We ran TPSS on trigonal Al3 Ni1 Pt1 (P3m1, trigonal) and found that its V/N is 14.9 Å^3/atom.
We ran MACE-MPA-0 (machine-learned potential) on cubic Cr1 Ga4 (Im3̄m, cubic) and found that its V/N is 18.4 Å^3/atom.
When tetragonal Cd4 Mg1 S3 Te2 (I4mm, tetragonal) is calculated with LDA, the E_form is -0.57 eV per atom.
When 2H-silicon carbide (P6₃mc, hexagonal) is calculated with GGA-PBE, the lattice constant a is 3.098 angstrom, the c-axis length is 5.085 angstrom, the volumetric mass density is 3.150 g/cm^3 and the average distance from each atom to its closest neighbor is 1.897 angstrom. Measurements on SiC (P63mc) find a = 3.076, c = 5.058 Å (2H) and a density of 3.2 g/cm³ (2H wurtzite, single crystal, X-ray density, X-ray diffraction).
When orthorhombic niobium(V) oxide (Cmmm, orthorhombic) is calculated with MACE-MPA-0 (machine-learned potential), the V/N is 14.5 Å^3/atom. Experimentally, Nb2O5 (C2/c) has a volume of 11.91 Å³/atom (diffraction).
When orthorhombic Mo2 Si6 Ti1 (C222, orthorhombic) ([010], [001] shear strain component = +1.5%) is calculated with LDA, the calculated band gap is 0.00 eV.
When monoclinic Hf1 N2 Zr1 (C2/m, monoclinic) is calculated with LDA, the DOS within ~0.2 eV of E_F is 0.307 states/eV per atom.
We ran PBE+U on monoclinic Ca2 O6 Os1 V1 (P2₁/c, monoclinic) and found that its maximum local spin moment is 1.850 Bohr magnetons.
When tetragonal Bi1 Ge1 Sb1 Se4 (I4̄m2, tetragonal) is calculated with GGA-PBE, the E_form is -0.19 eV per atom.
We ran PET-OMat-S (machine-learned potential) on trigonal Mo2 N4 W1 Zr1 (P3̄m1, trigonal) (-2.4% (0001) biaxial strain) and found that its V/N is 10.2 Å^3/atom.
We ran PBEsol+U on perovskite Ti₃AlN (remark: without LO-TO splitting) and found that its top zone-centre optical mode is 630 cm^-1.
When a sheet of Bi1 S3 Sb1 is calculated with LDA, the CBM depth below vacuum is 5.63 eV.
We ran GGA-PBEsol on a sheet of germanium telluride (biaxially strained in plane by -3%) and found that its average distance from each atom to its closest neighbor is 2.709 angstrom, its z_max − z_min of the atomic positions is 3.142 angstrom, its distance from germanium to the closest atom in its first coordination shell is 2.709 angstrom and its distance from Ge to its farthest first-shell neighbor is 2.921 angstrom.
When tetragonal cupric oxide (P4₂/mmc, tetragonal) is calculated with vdW-DF-cx, the DOS within ~0.2 eV of E_F is 0.565 states/eV per atom and the mean carrier speed at the Fermi energy is 2.922 10⁵ m/s.
When orthorhombic Cs1 Hg1 Se3 Y1 (Cmcm, orthorhombic) (biaxially strained by +2% in the (001) plane, cell otherwise fixed) is calculated with HSE06@PBE, the calculated band gap is 2.27 eV. In the lab, unstrained Cs1 Hg1 Se3 Y1 (orthorhombic, Cmcm) shows a band gap of 2.54 eV (single crystal, (001) face, measured on (001) crystal face).
When trigonal Co11 Pd3 (P3m1, trigonal) (+2.4% (0001) biaxial strain) is calculated with EAM (force field), the ΔE vs. the undeformed cell is 12.21 meV atom⁻¹ and the average of the two in-plane principal stresses (tension taken as positive) is 6.468 GPa.
When rhombohedral Fe1 Ir3 Sn4 (R3, rhombohedral) (+1.6% (0001) biaxial strain) is calculated with GGA-PBEsol (remark: not the ground state), the lattice constant a is 7.385 angstrom, the c-axis length is 8.649 angstrom, the volumetric mass density is 13.51 g/cm^3, the average distance from each atom to its closest neighbor is 2.655 angstrom, the distance from iridium to the closest atom in its first coordination shell is 2.658 angstrom and the distance from Ir to its farthest first-shell neighbor is 3.360 angstrom.
When Zn6SnO8 (Fm-3m) is calculated with LDA, the V/N is 10.2 Å^3/atom.
We ran GGA-PBEsol on rhombohedral Ga1 In1 O3 (R32, rhombohedral) and found that its lattice constant a is 5.272 angstrom, its c-axis length is 13.89 angstrom, its volumetric mass density is 6.931 g/cm^3 and its average distance from each atom to its closest neighbor is 2.028 angstrom.
We ran WC on NiFe (R-3m) and found that its net spin moment is 1.53 μB per atom. In experiments on Fe0.5Ni0.5 (alloy, Fm-3m), the saturation moment per atom is 1.65 μB (magnetisation).
When K2NiF4-type strontium orthostannate (I4/mmm, tetragonal) is calculated with WC, the directional harmonic mean hole mass ⟨1/m_h*⟩⁻¹ is 1.357 m₀.
When cubic Bi1 Ce1 Cu1 (F4̄3m, cubic) (fixed CePdBi cell) is calculated with GGA-PBEsol, the calculated band gap is 0.00 eV.
We ran SevenNet-l3i5 (machine-learned potential) on cubic STO (Pm3̄m, cubic) (initial space group: Pm-3m) and found that its E_form is -3.14 eV per atom. Experiment gives it a formation enthalpy of -398.9 kcal/mol.
When InBNAs (P3m1) is calculated with revTPSS (remark: doubtful: it includes the strain energy of another functional's geometry), the E_form is 0.42 eV per atom.